First-principles data

Experimentally, InTe (I4/mcm) has a band gap of 0.22 eV (polycrystal, optical absorption).
Task: estimate the HSE06@PBE result for InTe (space group Pnnm) (remark: doubtful).
Answer: computed smallest valence-to-conduction band gap at the same k-point 1.384 eV

Task: estimate the MACE-MPA-0 (machine-learned potential) result for ordered Ga0.25Al0.75As0.75Sb0.25 (space group Pmm2).
Answer: Debye temperature derived from elastic moduli 306.4 K

Q: What does rVV10 give for Ge2SiC (space group P-6m2) (at 2 GPa)?
A: The cell volume per atom is 21 Å3/atom.

Q: What does LDA (VWN) give for Mg2PI (space group R3m)?
A: The effective mass of electrons is 0.17 m_e.